Calculated properties

Ba$_{3}$Ag$_{3}$AuIn$_{2}$ (space group Cm, No. 8), -1% (100) biaxial strain by r2SCAN -> average volume per atom 30.0 Å³/atom
MgCdZn$_{4}$S$_{6}$ (space group Cm, No. 8) by r2SCAN -> electron effective mass 0.21 mₑ
Ti$_{2}$Fe$_{2}$Rh$_{2}$InAl (space group P$\bar{4}$m2, No. 115) by AM05 (remark: doubtful: it includes the strain energy of another functional's geometry) -> formation energy -0.59 eV/atom
Ni$_{5}$PdIn$_{2}$ (space group I4/mmm, No. 139) by r2SCAN -> lowest zone-centre optic mode frequency (negative when imaginary) 47.32 cm⁻¹
AgNiAl$_{2}$ (space group Pmma, No. 51) by r2SCAN-L (remark: doubtful: it includes the strain energy of another functional's geometry) -> formation energy -0.30 eV/atom
Zn7S3Se4 (space group Imm2), -0.5% biaxial strain in the (001) plane by r2SCAN -> calculated minimum direct band gap 1.976 eV
Cd4SnSe5 (space group I4/mmm) by r2SCAN -> formation energy -0.59 eV/atom
YScCO (space group P6$_{3}$mc, No. 186), lattice fixed to that of YAlCO by r2SCAN -> median optical excitation energy 4.551 eV
La$_{2}$Ir$_{3}$CuGa$_{4}$ (space group P$\bar{4}$m2, No. 115), -2% (110) biaxial strain by PET-OMAD-S (machine-learned potential) -> strain-induced change in total energy -0.009 meV per atom, average in-plane stress (tensile positive) -0.073 GPa
Zn$_{5}$CdSiO$_{8}$ (space group Immm, No. 71) by PBEsol -> calculated band gap E$_{g}$ 0.66 eV
RbUO$_{3}$Cl (space group P2$_{1}$/m, No. 11), uniaxially strained by +1% along [100] by PET-OMat-S (machine-learned potential) -> average volume per atom 22.3 Å³/atom; vs observed: unstrained RbUO3Cl (P21/m): volume 20.88 Å³/atom (296 K, diffraction)
Sn$_{3}$Bi (space group I$\bar{4}$2d, No. 122) by HSE06 -> calculated band gap E$_{g}$ 0.00 eV